Calculations on MoSiAs in P4/nmm, No. 129 (on the lattice of NbSiAs) with r²SCAN yield a density of states within about 0.2 eV of the Fermi energy of 0.564 states/eV per atom. Calculations on MnFe6Pt2Pd in P4mm, No. 99 (+1% uniaxial strain along [001], other dimensions held) with GGA-PBEsol yield a net spin moment of 1.7 Bohr magnetons per atom. Calculations on CoPtB in Fmmm, No. 69 with GGA-PBE yield a density of states within about 0.2 eV of the Fermi energy of 0.980 states/eV per atom, a spin polarization near the Fermi level of -52.76 % and a largest single-site spin moment (m_max) of 1.106 Bohr magnetons. Calculations on Nb2CN in R-3m with PET-OMAD-S (machine-learned potential) yield a relative energy vs. P4/mmm ordering of -56.58 meV per atom. Calculations on Mn2PdCo in Pmmm with GGA-PBE (remark: not the ground state) yield a net spin moment of 1.5 Bohr magnetons per atom. Calculations on B2 CoFe in Pm-3m (-3% uniaxial strain along [110]) with RPBE yield a calculated E_gap of 0.0 eV. As measured, unstrained CoFe (phase not stated) has a band gap of 0 eV (metallic, no gap). Calculations on CoRuAl2 in P4/mmm, No. 123 (+3% uniaxial strain along [001]) with MACE-MPA-0 (machine-learned potential) yield a lowest optical-branch frequency at the BZ center (negative for an imaginary mode) of 158.6 cm-1. Calculations on MgGeO3 in R32 (+2.4% biaxial strain in the (0001) plane) with HSE06 yield a calculated E_g (direct) of 4.507 eV. As measured, unstrained MgGeO3 (Pbca) has an optical gap of 5.68 eV (polycrystal, 295 K, diffuse reflectance). Calculations on Al3Ta3As8 in P-6, No. 174 with PET-OMat-S (machine-learned potential) yield a cell volume per atom of 26 Å³/atom. With PET-OMat-S+D3(BJ) (machine-learned potential), we obtain for tetragonal GeO2 (-1% uniaxial strain along [001]) a cell volume per atom of 10 Å³/atom. In the lab, unstrained GeO2 (P42/mnm) shows a volume of 9.22 Å³/atom (diffraction). With PET-OMAD-S (machine-learned potential), we obtain for Nb5C2N3 in R-3m, No. 166 (+2% biaxial strain in the (10-10) plane) a cell volume per atom of 11 Å³/atom. With r²SCAN, we obtain for CoAg2 in Fm-3m, No. 225 (remark: doubtful: it includes the strain energy of another functional's geometry) a formation enthalpy of 0.6 eV/atom. Calculations on VPtSSe3 in P3m1, No. 156 (-4.5% biaxial strain in the (0001) plane) with GGA-PBE yield a net spin moment of 0.2 Bohr magnetons per atom. Calculations on Ba2ScTaO6 in Pmm2, No. 25 (+1.5% uniaxial strain along [100]) with r²SCAN yield a strain-induced change in total energy of 2.490 meV per atom and an applied uniaxial stress (σ > 0 for tension) of 3.901 GPa. With LDA, we obtain for NbW2MoSe8 in P3m1 a density of states within about 0.4 eV of the Fermi energy of 0.217 states/eV per atom. Calculations on Cs6OBr4 in R-3c with GGA-PBE yield a cell volume per atom of 46 Å³/atom. With rSCAN, we obtain for PtAgAu2 in P2/m, No. 10 (remark: doubtful: it includes the strain energy of another functional's geometry) a formation enthalpy of 0.0 eV/atom. With GLLB-SC, we obtain for gamma-Si3N4 in Fd-3m an electron effective mass m* of 0.41 m₀. As measured, Si3N4 (amorphous) has an electron mass of 0.5 m_e (film, approximate value). Calculations on K6NbVSe8 in R3, No. 146 with r²SCAN yield a hole conductivity effective mass (directional harmonic mean) of 1.199 m₀. With LDA, we obtain for PbBi in C2/m (+0.8% biaxial strain in the (001) plane) a density of states within about 0.2 eV of the Fermi energy of 0.545 states/eV per atom. With PET-OMat-S (machine-learned potential), we obtain for Fe3Ag in Pm-3m, No. 221 a formation enthalpy of 0.3 eV/atom. With GGA-PBE, we obtain for Ga2Ir in P4/mmm (on the lattice of Ga2Cu) a density of states within about 0.2 eV of the Fermi energy of 0.471 states/eV per atom and a Fermi velocity averaged over the Fermi surface of 6.757 10⁵ m/s. With GGA-PBE, we obtain for GeHfO4 in Cmmm (remark: without LO-TO splitting) a top zone-centre optical mode of 774 cm-1. With GFN1-xTB (tight binding), we obtain for Sn2GeSi5 in Cmm2 a lowest optical-branch frequency at the BZ center (negative for an imaginary mode) of 50.92 cm-1.